Task: estimate the r2SCAN meta-GGA result for a (102)-oriented ZnBeO2 surface [I-42d, No. 122].
Answer: ionization energy 6.6 eV

Task: estimate the r2SCAN meta-GGA result for the (201) surface of Pd6SnSb [P4/mmm].
Answer: adsorption energy of OH by r2SCAN 0.58 eV

Q: What does r²SCAN+rVV10 give for RbSbSe2 [P-1, No. 2]?
A: The bulk modulus is 19 GPa.

Q: What does r2SCAN meta-GGA give for La36W5MoO72 [P-1, No. 2]?
A: The density is 6.51 g/cm³, the energy above competing phases is 1 meV/atom and the cohesive energy is 6.93 eV/atom.

Task: estimate the r2SCAN meta-GGA result for a (210)-oriented Sc3AuN surface [Pm-3m, No. 221].
Answer: surface energy 1.6 J/m2

Q: What does an optimally tuned hybrid (PBE-based) give for 2H-YCuO2 [P63/mmc, No. 194]?
A: The tuned share of exact exchange at short range is 27.9 % and the spread of the Wannier function that it's tuned on is 1.23 Å².

Task: estimate the r2SCAN meta-GGA result for Ce2ThB6C3 [R-3m, No. 166].
Answer: shear modulus 130 GPa and Young's modulus 312 GPa

Task: estimate the r2SCAN meta-GGA result for the (100) surface of AgMg15S16 [I4/mmm].
Answer: surface energy 0.5 J/m2

Q: What does r2SCAN meta-GGA give for a dilute Ca solute in CoGe2 [Cmce]?
A: The heat of solution of Ca is 0.16 eV, the heat of solution of Ca at saturation is 1.84 eV and the change of volume by one atom of Ca is 10.9 Å³.

Q: What does r2SCAN meta-GGA give for LiSr3Pd [P-1]?
A: The density is 3.42 g/cm³, the energy above competing phases is 28 meV/atom, the cohesive energy is 2.47 eV/atom and the states at Fermi level is 0.57 per eV per atom.

Task: estimate the r2SCAN meta-GGA result for a (210)-oriented SrAu2Zn9 surface [I41/amd, No. 141].
Answer: surface energy 0.9 J/m2

Task: estimate the HSE06 hybrid DFT result for γ-bismuth tin oxide.
Answer: net moment 0.0 μB/atom

Q: What does HSE06 hybrid DFT give for zinc carbodiimide (ZnCN2) [I-42d, No. 122]?
A: The theoretical band gap is 4.9 eV.
In the lab, ZnCN2 (I-42d) shows a band gap of 4.32 eV (indirect gap).

Task: estimate the G0W0 from r²SCAN, with the vacuum from r²SCAN result for a (110)-oriented zinc-blende gallium monoarsenide surface [F-43m, No. 216].
Answer: ionisation energy by G0W0 5.72 eV and electron affinity by G0W0 4.25 eV
As measured, it has an ionisation energy of 5.4 eV (single crystal, (110) face, cleaved surface, photoelectric yield spectra) and an electron affinity of 4.07 eV (single crystal, (110) face, photoelectric threshold minus gap).

Q: What does r²SCAN+rVV10 give for the (101) surface of BiInS2 [P21/m]?
A: The work function is 4.8 eV.

Q: What does HSE06 hybrid DFT give for Ru2Sn [Pnma, No. 62]?
A: The theoretical band gap is 0.0 eV.

Q: What does r2SCAN meta-GGA give for a (010) slab of lithium selenogallate (LiGaSe2) [Pna21, No. 33]?
A: The semilocal electron affinity is 3.55 eV and the semilocal ionisation energy is 6.28 eV.

Q: What does r²SCAN with spin-orbit coupling give for Zn5Te4S [Imm2, No. 44]?
A: The band gap with spin-orbit coupling in r2SCAN is 1.35 eV.

Task: estimate the r²SCAN+rVV10 result for SrYBiSe4 [P2/m, No. 10].
Answer: volume 30 Å³/atom

Q: What does r2SCAN meta-GGA give for HfV2Al4 [I4/mmm, No. 139]?
A: The root-mean-square Fermi velocity is 3.16 10⁵ m/s, the plasma frequency along a is 2.16 eV, the plasma frequency along b is 2.16 eV and the plasma frequency along c is 1.42 eV.

Q: What does r2SCAN meta-GGA give for CaAg [Cmcm]?
A: The volume is 27 Å³/atom.
In the lab, it shows a volume of 27.05 Å³/atom (diffraction).

Task: estimate the HSE06 hybrid DFT result for Pr7GaNb8O32 [C2, No. 5] (remark: 4f levels left out).
Answer: theoretical band gap 4.9 eV

Task: estimate the r2SCAN meta-GGA result for AgMg2GaS4 [Pmn21, No. 31].
Answer: net moment 0.0 μB/atom

Q: What does r2SCAN meta-GGA give for H_{i} in Mg3Pd [P63cm, No. 185] (remark: in a cell of 24 atoms)?
A: The binding energy of one added H atom is 0.09 eV and the volume that one added H atom takes up is 2.2 Å³.

Task: estimate the r2SCAN meta-GGA result for magnesium hexafluorostannate (MgSnF6) [Fm-3m, No. 225].
Answer: net moment 0.0 μB/atom

Task: estimate the r2SCAN meta-GGA result for a (010)-oriented Ba3Si4P6 surface [P21/m, No. 11].
Answer: surface energy 0.8 J/m2

Q: What does r2SCAN meta-GGA give for TlSr7Mg16O24 [Fmmm, No. 69]?
A: The volume is 12 Å³/atom.

Task: estimate the a learned potential, on slabs that it relaxed and DFT didn't result for Bi2NiO6 [P42/mnm, No. 136].
Answer: mean surface energy of the equilibrium shape, from slabs that a learned potential relaxed and DFT didn't 1.17 J/m², share of the equilibrium shape on its main form of face, from slabs that a learned potential relaxed and DFT didn't 33 %, flatness of the equilibrium shape, from slabs that a learned potential relaxed and DFT didn't 1, elongation of the equilibrium shape, from slabs that a learned potential relaxed and DFT didn't 1.098 and sphericity of the equilibrium shape, from slabs that a learned potential relaxed and DFT didn't 0.95

Q: What does GGA-PBEsol give for Hf3Al3C5 [P63/mmc, No. 194]?
A: The net moment is 0.0 μB/atom.

Q: What does r2SCAN meta-GGA give for a (001)-oriented Zn2Al2S5 surface [P21, No. 4]?
A: The adsorption energy of whole H2 in r2SCAN is -0.13 eV.

Task: estimate the r2SCAN meta-GGA result for Zr4TiN5 [C2/m, No. 12].
Answer: bulk modulus 259 GPa

Task: estimate the HSE06 hybrid DFT result for SrCd2Cl6 [Pbcn].
Answer: theoretical band gap 4.6 eV